DFT results

* hexagonal Bi1 S2 V1 (P63/mmc): r²SCAN largest atomic moment 1.29 μB, magnetisation 0.00 T, size of the spin polarisation at Fermi level 0.0 %, lead of parallel spins over the best other order -86.9 meV per magnetic atom
* B1 SrTe: r²SCAN theoretical band gap 2.17 eV [measured: smallest direct gap 3.6 eV (optical spectroscopy)]
* tetragonal Cl4 In1 K1 (I41/a): an optimally tuned hybrid (PBE-based, with a spin-orbit correction) theoretical excess of the least direct gap over the band gap, by the optimally tuned hybrid 0.00 eV
* monoclinic H4 Na2 O6 (C2/m): HSE06 net magnetic moment 0.00 μB per atom
* CaPtSi3 (I4mm), element: Pt: r2SCAN, with a core hole mean Pt 4f7/2 binding energy with a core hole 72.92 eV, range of the Pt 4f7/2 binding energies over the sites 0.00 eV
* cubic Ag3 Au1 Se2 (I4132): r2SCAN+rVV10 formation energy -0.13 eV per atom [measured: formation enthalpy -77 kJ/mol (at 298 K, by galvanic cell measurements)]
* rhombohedral In3 La1 O6 (R-3): HSE06 theoretical band gap 4.00 eV
* ZrTi3As2 (P4/mmm): r²SCAN volume 16.9 Å³ per atom